Computed values

Task: estimate the GGA-PBE result for B1 LiCl.
Answer: polycrystalline longitudinal elastic wave velocity vl 5.363 km/s, aggregate shear-wave velocity VS 3.145 km/s and ΘD (elastic) 403.3 K
When it is measured, the longitudinal speed of sound is 5.26 km/s (NaCl structure, polycrystal, derived from elastic constants and density, VRH average), the transverse speed of sound is 3.06 km/s (at 298 K) and the Debye temperature is 429 K (rocksalt, calorimetric, low-temperature limit).

Q: What does GGA-PBEsol give for α-Ca?
A: The V/N is 41 Å³ per atom.
Experiment gives Ca (Fm-3m) a volume of 43.93 Å³/atom (298 K, diffraction).